Within SCAN+rVV10, NiRe2O8 (space group P-3m1, #164) (ε_biax = +1% in the (0001) plane) is found to have a magnetic moment per atom of 0.18 Bohr magnetons per atom.

Mn4FeGa (space group C2/m, #12) was studied in DFT-r2SCAN (remark: doubtful), where its magnetic moment per atom equals 0.09 Bohr magnetons per atom.

Within optB86b-vdW, RuPtO4 (space group Cmmm, #65) is found to have a magnetic moment per atom of 0.07 Bohr magnetons per atom.

Within DFT-HSE06, BaMn2Pb2 (space group Fmmm, #69) is found to have a magnetic moment per atom of 1.76 Bohr magnetons per atom.

Within AM05, CrPdFeNi3 (space group R3m, #160) (remark: not the ground state) is found to have a magnetic moment per atom of 1.28 Bohr magnetons per atom.

Within BEEF-vdW, FeMn3PtNi4 (space group Imm2, #44) (remark: not the ground state) is found to have a magnetic moment per atom of 1.60 Bohr magnetons per atom.

Zr2VAl3 (space group R-3m, #166) (-1.2% [0001] uniaxial strain) was studied in MS2, where its magnetic moment per atom equals 0.23 Bohr magnetons per atom.

TiCo2Si (space group Fm-3m, #225) was studied in PBEsol+SOC, where its magnetic moment per atom equals 0.49 Bohr magnetons per atom. Measurements on it find a net moment of 0.49 μB/atom (at 5 K, by SQUID magnetometry, on a polycrystal).

La2CoNiO6 (space group R-3, #148) ([11-20], [1-100] shear strain component = +2.4%) was studied in DFT-r2SCAN, where its magnetic moment per atom equals 0.30 Bohr magnetons per atom.

InVO2 (space group R-3m, #166) was studied in DFT-HSE06, where its magnetic moment per atom equals 0.50 Bohr magnetons per atom.

SrRuO3 (space group I4/mcm) was studied in DFT-r2SCAN, where its magnetic moment per atom equals 0.40 Bohr magnetons per atom. As measured, SrRuO3 (orthorhombic perovskite, Pnma) has a saturation moment per atom of 0.32 μB (single crystal, magnetization).

Cr2PdNi3P3 (space group Amm2, #38) was studied in DFT-PBEsol, where its magnetic moment per atom equals 0.33 Bohr magnetons per atom.

MnPd7 (space group Fm-3m) was studied in DFT-r2SCAN (remark: not the ground state; doubtful: two programs disagree under PBEsol), where its magnetic moment per atom equals 0.80 Bohr magnetons per atom.

Within SOGGA, BaCoAsO6 (space group P312, #149) is found to have a magnetic moment per atom of 0.22 Bohr magnetons per atom.

Within WC, Mn2GaB6 (space group R-3m, #166) (cell parameters taken from Al2GaB6) is found to have a magnetic moment per atom of 0.60 Bohr magnetons per atom.

TiVMo2O6 (space group R3) (+1.2% biaxial strain in the (0001) plane) was studied in vdW-DF-C09 (remark: doubtful), where its magnetic moment per atom equals 0.10 Bohr magnetons per atom.